| formula | symmetry | experimental value | functional | volume per atom [Å^3/atom] |
|---|---|---|---|---|
| C$_{6}$H$_{6}$CdN$_{8}$O$_{4}$ | C2/c, #15 | volume 10.92 Å³/atom (293 K, diffraction) | r²SCAN+rVV10 | 11 |
| Ce2PuN2Se2 | C2/m | - | r2SCAN | 22 |
| Cs2K5O2Br3 | I4/mmm | - | r²SCAN+rVV10 | 31 |
| Zr4In3Al | P4/mmm | - | r2SCAN | 21 |
| Li$_{2}$MnVSe$_{4}$ | P2/m, #10 | - | r2SCAN | 19 |
| Y3Ag3ZrSe8 | R-3m | - | r²SCAN+rVV10 | 25 |
| TaV | P6$_{3}$/mmc, #194 | - | r2SCAN | 16 |
| Mg$_{2}$VAu$_{8}$ | C2/m, #12 | - | r2SCAN | 17 |
| Zr$_{3}$Co$_{8}$Ga | P3m1, #156 | - | r2SCAN | 14 |
| RaWF$_{6}$ | C2/m, #12 | - | r²SCAN+U | 16 |
| Sc$_{2}$VRh$_{5}$B$_{2}$ | P4/mbm, #127 | - | r2SCAN | 13 |
| Sr2NiFeO6 | Fm-3m | - | r²SCAN+U | 11 |
| Ca2Cu4GaSn3 | P-4m2 | - | r2SCAN | 20 |
| CaLaPt$_{2}$Zn$_{4}$ | Amm2, #38 | - | r2SCAN | 20 |
| Li$_{2}$FeCr(PO$_{4}$)$_{2}$ | P2$_{1}$/m, #11 | - | r²SCAN+U | 11 |
| Cs$_{3}$Na$_{3}$CdCl$_{8}$ | R$\bar{3}$m, #166 | - | r²SCAN+rVV10 | 31 |
| Sc$_{6}$GeAs$_{5}$ | C2/m, #12 | - | r2SCAN | 21 |
| AlAs$_{3}$O$_{9}$ | Cc, #9 | - | r2SCAN | 13 |
| Re$_{6}$P$_{13}$ | R$\bar{3}$, #148 | - | r2SCAN | 16 |
| ScZr$_{3}$ | Pmmn, #59 | - | r2SCAN | 24 |
| ordered Sr$_{0.5}$Ca$_{0.5}$ZnGa | P$\bar{3}$m1, #164 | - | r2SCAN | 23 |
| RbPb$_{2}$BiCl$_{8}$ | P2/m, #10 | - | r²SCAN+rVV10 | 32 |
| ScPt$_{6}$Zn$_{5}$ | Cmmm, #65 | - | r2SCAN | 15 |
| HfZrCuGe$_{4}$ | Cmcm, #63 | - | r2SCAN | 17 |
| SrCeNi$_{2}$P$_{2}$ | P$\bar{3}$m1, #164 | - | r2SCAN | 19 |
| MgZn6Mn12O24 | P1 | - | r²SCAN+U | 11 |
| Sc$_{3}$RuPt$_{2}$Ga$_{3}$ | P$\bar{6}$2m, #189 | - | r2SCAN | 17 |
| CsLaSiO4 | P21/m | - | r2SCAN | 19 |
| RbK2Bi | Fm-3m | - | r²SCAN+rVV10 | 40 |
| Ti$_{6}$CoS$_{2}$ | P$\bar{6}$2m, #189 | - | r2SCAN | 14 |
| LiGdMnO$_{3}$ | Cmcm, #63 | - | r²SCAN+U | 12 |
| C$_{18}$H$_{20}$ | P$\bar{1}$, #2 | volume 9.22 Å³/atom (291 K, diffraction) | r²SCAN+rVV10 | 8 |